Q: What does r2SCANh give for RbAg2SbS4 in P3_221, #154 (at the r2SCAN+rVV10 geometry)?
A: The theoretical band gap is 1.7 eV.

Task: estimate the SCAN result for BaMn2P2 in I4/mmm, #139.
Answer: formation energy from the elements -1.0 eV/atom

Q: What does HSE06+D3 give for rhombohedral Bi2Te3?
A: The B0 is 42 GPa.
Measurements on it find a bulk modulus of 32.5 GPa (alpha, rhombohedral tetradymite).

Q: What does PBE0 give for Zn2PN3 in Cmc21 (on the r2SCAN structure)?
A: The theoretical lowest direct bandgap is 5.70 eV.

Q: What does PBEsol give for D023 HfAl3 in I4/mmm?
A: The atomic volume is 17 Å3/atom.

Task: estimate the LDA result for LiSrBO3 in P2_1/c, #14.
Answer: atomic volume 11 Å3/atom
Experimentally, it has a volume of 11.64 Å³/atom (diffraction).

Q: What does LAK give for lanthanum orthoferrite (LaFeO3)?
A: The formation energy from the elements is -2.9 eV/atom.
When LaFeO3 (Pnma) is measured, the formation enthalpy is -1351 kJ/mol, or -2.801 eV/atom (compiled experimental thermochemistry).

Q: What does HSE06 give for BaCuSeF in P4/nmm, #129 (at the r2SCAN geometry)?
A: The theoretical band gap is 2.5 eV.
In the lab, it shows a band gap of 3.0 eV (P4/nmm, 298 K, bulk, undoped).

Task: estimate the optB86b-vdW result for chalcopyrite CuInSe2 in I-42d.
Answer: atomic volume 25 Å3/atom
As measured, it has a volume of 24.26 Å³/atom (diffraction).

Task: estimate the LDA result for trigonal Cs3Bi2Br9.
Answer: length of lattice vector a 7.688 Å and lattice parameter c 9.591 Å
Experimentally, Cs3Bi2Br9 (P-3m1) has a = 7.985 Å (layered vacancy-ordered triple perovskite, powder XRD).

Task: estimate the PBE+D3 result for Nb2SnC MAX phase in P63/mmc.
Answer: length of lattice vector a 3.226 Å and lattice parameter c 13.782 Å
Measurements on it find a = 3.24, c = 13.8 Å (MAX phase).

Q: What does vdW-DF2 give for HgTe in F-43m, #216?
A: The atomic volume is 41 Å3/atom.
When it is measured, the volume is 33.70 Å³/atom (diffraction).

Q: What does r2SCAN+D3 give for monoclinic ZrO2 in P2_1/c, #14?
A: The length of lattice vector a is 5.132 Å, the unit-cell parameter b is 5.226 Å, the lattice parameter c is 5.298 Å and the interaxial angle β is 99.24 deg.
In experiments on it, a = 5.147, b = 5.204, c = 5.313 Å (X-ray powder diffraction, on the paper's own axes).

Q: What does G0W0 from r2SCAN, plus r2SCAN's shift by spin-orbit coupling give for CsYTe3O8 in R-3, #148 (at the r2SCAN geometry)?
A: The theoretical band gap is 5.3 eV.

Q: What does HSE06 give for MnV2O4 in Fd-3m, #227?
A: The atomic volume is 11 Å3/atom.
Experiment gives it a volume of 11.04 Å³/atom (diffraction).

Q: What does B3LYP give for BaMgF4 in Cmc2_1, #36?
A: The εs is 12.
As measured, BaMgF4 (Cmc21) has a static permittivity of 10 (film).

Q: What does DD-r2SCANH with spin-orbit coupling give for monazite-type SrSeO4 (at the r2SCAN geometry)?
A: The theoretical band gap is 8.2 eV.

Task: estimate the PBE result for alpha-CsCl in Pm-3m, #221.
Answer: length of lattice vector a 4.206 Å
As measured, it has a = 4.123 Å (CsCl type, 298 K).

Task: estimate the B3LYP result for HgF in I4/mmm, #139.
Answer: theoretical lowest direct bandgap 4.07 eV

Task: estimate the G0W0 from r2SCAN result for rock salt SrTe in Fm-3m, #225 (at the r2SCAN+rVV10 geometry).
Answer: theoretical lowest direct bandgap 4.11 eV
Measurements on SrTe (Fm-3m) find a smallest direct gap of 3.6 eV (optical spectroscopy).

Task: estimate the HSE06+D3 result for double perovskite Ca2AlTaO6 (remark: of the electrons alone, at long wavelengths).
Answer: refr. index 1.95 and birefringence Δn 0.0124

Q: What does HSE06+D3 give for layered LiVO2 (remark: in its own antiferromagnetic order)?
A: The magnetic moment is 0.0 Bohr magnetons per atom.

Q: What does vdW-DF2 give for B1 CaSe?
A: The atomic volume is 28 Å3/atom.

Task: estimate the BLYP result for Sr2SnSe5 in P2_12_12, #18.
Answer: atomic volume 30 Å3/atom
Measurements on it find a volume of 26.99 Å³/atom (293 K, diffraction).